DFT results

formula & symmetry & system & method & result & measured \\
\hline
Pt7Rh2 (2-1-11) & P-31m & - & r2SCAN+rVV10 & vacuum work function 5.62 eV & - \\
Al9Pt3Ca2 & Cmcm & - & r²SCAN & minimum over directions of the r2SCAN phonon-limited resistivity ρ at 300 K 14.70 micro-ohm cm & - \\
In5CuSe4S4 & C2 & temperature: 600, bands: hse06, carriers: electrons, doping: 19 & AMSET without the carriers' screening of phonons (r2SCAN's bands fitted to HSE06's, with spin-orbit coupling) & AMSET-calculated electron mobility μ_e at 600 K 90 cm² V⁻¹ s⁻¹; AMSET electron mobility along the second-best axis at 600 K 88 cm² V⁻¹ s⁻¹; ratio of POP to total scattering rate for electrons in the pristine crystal at T = 600 K 97 %; 1/τ_POP (electrons, pure crystal, 600 K) 92.6 per ps; electron mobility at n = 10¹⁹ cm⁻³ and 600 K (AMSET) 73 cm² V⁻¹ s⁻¹; electrical conductivity σ calculated with AMSET for 10¹⁹ cm⁻³ electron doping at 600 K 117 S/cm & - \\
Ta2Zr2C3 & R-3m & - & r²SCAN & bulk resistivity at room temperature 19.0 micro-ohm cm & - \\
InBi3Te6 & Cm & - & r2SCAN+rVV10 & ΔH_f -0.29 eV per atom & - \\
tetragonal InTlSe2 & I4/mcm & - & DD-RSH-CAM with spin-orbit coupling & theoretical difference between the lowest direct and fundamental band gaps (E_dir − E_g) in DD-RSH-CAM 0.00 eV & - \\
Hf2Sb3Te & Pnnm & - & r2SCAN+rVV10, from the optical spectrum & free-carrier plasma frequency ω_p 2.11 eV & - \\
M-YTaO4 & C2/c & - & r²SCAN & cell volume per atom 12.3 Å³ per atom & YTaO4 (P2/c): volume 12.22 Å³/atom (diffraction) \\
AlCdCuS3 & Cm & - & r²SCAN & aa component of the lattice thermal conductivity tensor at 300 K (BTE with r2SCAN force constants) 4.94 W/(m·K); b-axis lattice thermal conductivity at 300 K from the Boltzmann transport equation with r2SCAN 6.93 W/(m·K); lattice thermal conductivity along [001] at 300 K obtained by solving the BTE with r2SCAN force constants 5.09 W/(m·K); MFP below which phonons contribute 50% of κ_lat at 300 K (r²SCAN, BTE) 169.8 nm; directionally averaged lattice thermal conductivity κ_l at 300 K for a monoisotopic composition (Peierls–Boltzmann equation, r2SCAN) 5.80 W/(m·K); proportion of heat-carrying phonon scattering due to four-phonon interactions in an r2SCAN BTE calculation at 300 K 17.7 % & - \\
InMnBiO5 & Pbam & - & r2SCAN+U & ΔH_f -1.74 eV per atom & - \\
Ga2MgSiN4 & I-42m & - & r²SCAN & aa component of the lattice thermal conductivity tensor at 300 K (BTE with r2SCAN force constants) 88.92 W/(m·K); b-axis lattice thermal conductivity at 300 K from the Boltzmann transport equation with r2SCAN 88.92 W/(m·K); lattice thermal conductivity along [001] at 300 K obtained by solving the BTE with r2SCAN force constants 80.89 W/(m·K); MFP below which phonons contribute 50% of κ_lat at 300 K (r²SCAN, BTE) 295.2 nm; directionally averaged lattice thermal conductivity κ_l at 300 K for a monoisotopic composition (Peierls–Boltzmann equation, r2SCAN) 92.15 W/(m·K); proportion of heat-carrying phonon scattering due to four-phonon interactions in an r2SCAN BTE calculation at 300 K 2.0 % & - \\
Sn3Fe2Mn (110) & Cmmm & - & r²SCAN & specific surface energy 1.00 J/m2 & - \\
V2Ti2C3 & C2/c & - & r²SCAN & line resistivity at 8 nm linewidth and 300 K (square cross-section, r2SCAN) 52.4 micro-ohm cm & - \\
Sr2TeF2 & I4/mmm & - & r²SCAN & lattice contribution to the thermal conductivity at 300 K, maximized over direction (Boltzmann equation, r2SCAN functional) 4.52 W/(m·K) & - \\
MoTa4As4 & I4/m & - & r²SCAN & ΔH_f -0.58 eV per atom & - \\
Be2MgS3 (010) & Cc & - & r²SCAN & specific surface energy 0.65 J/m2 & - \\